Calculated properties

crystal; symmetry; system; experiment; method; result
wurtz-stannite Cu2ZnSiS4; -; with r2SCAN cell and atomic positions; smallest direct gap 3.48 eV (wurtz-stannite, single crystal, E parallel to c, extrapolated to 0 K, piezoreflectance); G0W0@PBE; calculated lowest direct bandgap 2.69 eV
La3CuGeSe7; P63; on the r2SCAN+rVV10 structure; band gap 2.0 eV (hexagonal, approximate value); G0W0@r2SCAN, plus r2SCAN's shift by spin-orbit coupling; calculated lowest direct bandgap 2.36 eV
PaOBr; P2/m; -; -; hybrid DFT (HSE06); calculated lowest direct bandgap 1.06 eV
Ba2V4Te3O18; C2/c; with r2SCAN cell and atomic positions; -; G0W0@PBE; calculated lowest direct bandgap 4.70 eV
AlVTe2O8; P2_1/c; after r2SCAN+rVV10 structural relaxation; band gap 2.9 eV (UV-vis diffuse reflectance); evGW0; calculated lowest direct bandgap 4.94 eV
MnAlSi; I4mm; -; -; GW (G0W0@r2SCAN); calculated lowest direct bandgap 1.07 eV
CaCuAs; P6_3/mmc; -; -; GW (G0W0@HSE06); "calculated lowest direct bandgap 1.44 eV; calculated band gap including spin-orbit coupling 0.82 eV; calculated smallest direct gap including spin–orbit coupling (SOC) 1.40 eV"
PbCu2O2; C2/c; with r2SCAN cell and atomic positions; band gap 1.7 eV (powder, optical measurement); G0W0@r2SCAN; calculated lowest direct bandgap 1.63 eV
ordered Cd0.2Zn0.8O; I-4m2; -; -; GW (G0W0@r2SCAN); "calculated lowest direct bandgap 2.24 eV; calculated band gap including spin-orbit coupling 2.22 eV; calculated smallest direct gap including spin–orbit coupling (SOC) 2.22 eV"
low-temperature Ru2Ge3; -; -; band gap 0.52 eV (low-temperature, thermal gap), band gap 0.52 eV (orthorhombic, resistivity vs temperature); GW (G0W0@r2SCAN); "calculated lowest direct bandgap 0.69 eV; calculated band gap including spin-orbit coupling 0.69 eV; calculated smallest direct gap including spin–orbit coupling (SOC) 0.69 eV"
KTeF6; R-3m; -; -; hybrid DFT (HSE06); "calculated lowest direct bandgap 1.57 eV; calculated band gap including spin-orbit coupling 1.56 eV"
KNa2HgF8; P2/m; -; -; DFT (r2SCAN); "calculated lowest direct bandgap 1.30 eV; calculated band gap including spin-orbit coupling 1.25 eV"
Cu2HgSnTe2S2; C2; -; -; GW (G0W0@HSE06); calculated lowest direct bandgap 0.66 eV
TlPd3O4; Fm-3m; -; -; GW (G0W0@r2SCAN); "calculated lowest direct bandgap 2.29 eV; calculated band gap including spin-orbit coupling 1.78 eV; calculated smallest direct gap including spin–orbit coupling (SOC) 1.78 eV"
chalcopyrite CuGaSe2; I-42d; with r2SCAN cell and atomic positions; band gap 1.68 eV (chalcopyrite); G0W0@r2SCAN; calculated lowest direct bandgap 1.34 eV
MnAuBr4; P-1; -; -; hybrid DFT (HSE06); calculated lowest direct bandgap 1.07 eV
BaV2O5(SeO3); Pnma; with r2SCAN cell and atomic positions; band gap 2.13 eV (powder, UV-vis diffuse reflectance); G0W0@r2SCAN, plus r2SCAN's shift by spin-orbit coupling; calculated lowest direct bandgap 3.45 eV
Li4NiSbO6; C2; -; -; r2SCAN+U; "calculated lowest direct bandgap 1.05 eV; calculated band gap including spin-orbit coupling 1.01 eV"
Tl3CuNb2Se12; P2_1/c; after r2SCAN+rVV10 structural relaxation; -; G0W0@r2SCAN, plus r2SCAN's shift by spin-orbit coupling; calculated lowest direct bandgap 1.70 eV
Sr3CuN2; C2/c; -; -; DFT (r2SCAN); calculated lowest direct bandgap 0.35 eV
UB2O6; C2/c; -; -; GW (G0W0@r2SCAN); "calculated lowest direct bandgap 5.47 eV; calculated band gap including spin-orbit coupling 5.11 eV; calculated smallest direct gap including spin–orbit coupling (SOC) 5.11 eV"
ThCu2P2; P-3m1; -; -; GW (G0W0@HSE06); "calculated lowest direct bandgap 0.93 eV; calculated band gap including spin-orbit coupling 0.32 eV; calculated smallest direct gap including spin–orbit coupling (SOC) 0.93 eV"
bowieite (Rh2S3); -; -; band gap 0.8 eV (300 K, thermal activation); GW (G0W0@r2SCAN); "calculated lowest direct bandgap 0.77 eV; calculated band gap including spin-orbit coupling 0.76 eV; calculated smallest direct gap including spin–orbit coupling (SOC) 0.76 eV"
GaV3O8; Cm; -; -; GW (G0W0@r2SCAN); "calculated lowest direct bandgap 0.81 eV; calculated band gap including spin-orbit coupling 0.73 eV"